DFT results

Crystal & Symmetry & System & Functional & Remark & Result & measured \\
\hline
monoclinic MnGe3SSe3 & Cm & - & HSE06 & not the ground state & largest local magnetic moment (spin contribution) 4.484 Bohr magnetons & - \\
hexagonal Mo3VSe8 & P-6m2 & - & rMS-RPBEl & - & largest local magnetic moment (spin contribution) 1.069 Bohr magnetons & - \\
tetragonal TaMnIr6 & P4/mmm & spins up-up-down & WC & - & largest local magnetic moment (spin contribution) 2.873 Bohr magnetons & - \\
monoclinic MgMnMo2O8 & P2 & -0.5% biaxial strain in the (010) plane & HSE06 & - & largest local magnetic moment (spin contribution) 4.535 Bohr magnetons; strain energy per atom 0.528 meV atom⁻¹; average in-plane stress (tensile positive) -1.308 GPa & - \\
monoclinic MnS6F2 & C2/m & -1.2% biaxial strain in the (010) plane & rev-vdW-DF2 & - & largest local magnetic moment (spin contribution) 4.448 Bohr magnetons; strain energy per atom 1.727 meV atom⁻¹; average in-plane stress (tensile positive) -1.088 GPa & - \\
orthorhombic HoSCl & Pmmn & -0.75% uniaxial strain along [001] & rev-vdW-DF2 & - & largest local magnetic moment (spin contribution) 3.757 Bohr magnetons; uniaxial stress σ (positive in tension) -0.172 GPa & - \\
β-O & - & -2% biaxial strain in the (0001) plane & r2SCAN & - & largest local magnetic moment (spin contribution) 0.653 Bohr magnetons & - \\
trigonal InMnGaH6 & P312 & - & HSE06 & - & largest local magnetic moment (spin contribution) 1.291 Bohr magnetons & - \\
monoclinic CuP2MoSe6 & C2 & - & vdW-DF & - & largest local magnetic moment (spin contribution) 2.437 Bohr magnetons & - \\
MnWP2 & P63/mmc & - & HSE03 & - & largest local magnetic moment (spin contribution) 2.847 Bohr magnetons & - \\
LiLa2RuO6 & P21/c & - & r2SCAN & - & largest local magnetic moment (spin contribution) 2.014 Bohr magnetons & ordered moment 2.2 μB (powder, for Ru, neutron diffraction) \\
rhombohedral Sr3NiO4 & R-3c & - & HSE06 & - & largest local magnetic moment (spin contribution) 1.482 Bohr magnetons & - \\
hexagonal CsGdO2 & P6_3/mmc & - & r2SCAN & - & largest local magnetic moment (spin contribution) 6.750 Bohr magnetons & - \\
monoclinic Zn2V2Se3S3 & Pm & - & HSE06 & - & largest local magnetic moment (spin contribution) 1.502 Bohr magnetons & - \\
monoclinic Ba3IrO6 & C2/m & - & PBEsol & - & largest local magnetic moment (spin contribution) 1.511 Bohr magnetons & - \\
wurtzite MnTe & - & +2% biaxial strain in the (10-10) plane & HSE06 & not the ground state & largest local magnetic moment (spin contribution) 4.538 Bohr magnetons & unstrained MnTe (NiAs type, P63/mmc): ordered moment 5 μB (for Mn) \\
rhombohedral NiAlAsSe & R3m & on the lattice of ZnAlAsSe & HISS & - & largest local magnetic moment (spin contribution) 1.278 Bohr magnetons & - \\
monoclinic Cs4IrS4 & C2/m & - & HSE06 & not the ground state & largest local magnetic moment (spin contribution) 1.468 Bohr magnetons & - \\
Rb2MoOCl5 & I4mm & +2% biaxial strain in the (110) plane, other dimensions held & PBEsol & - & largest local magnetic moment (spin contribution) 0.809 Bohr magnetons; strain energy per atom 1.371 meV atom⁻¹; average in-plane stress (tensile positive) 0.501 GPa & - \\
cubic CsMnCl3 & - & +3% biaxial strain in the (001) plane, other dimensions held & HSE06 & - & largest local magnetic moment (spin contribution) 4.556 Bohr magnetons & - \\
hexagonal Sr3MnN3 & P6_3/m & spins alternating (0001) planes & HSE06 & - & largest local magnetic moment (spin contribution) 1.866 Bohr magnetons & - \\
monoclinic KVS2O8 & C2/m & - & mBEEF & - & largest local magnetic moment (spin contribution) 1.927 Bohr magnetons & - \\
hexagonal Fe3N & P6_322 & spins up-up-down-down & AM05 & - & largest local magnetic moment (spin contribution) 1.744 Bohr magnetons; energy difference E − E(ferromagnetic start) 79.26 meV per Fe atom & Fe3N (P6322): ordered moment 2 μB (powder, for Fe, SQUID magnetometry) \\
rhombohedral CsOsF6 & R-3m & -0.5% uniaxial strain along [1-100] & r2SCAN & - & largest local magnetic moment (spin contribution) 2.286 Bohr magnetons; strain energy per atom 0.146 meV atom⁻¹; uniaxial stress σ (positive in tension) -0.170 GPa & - \\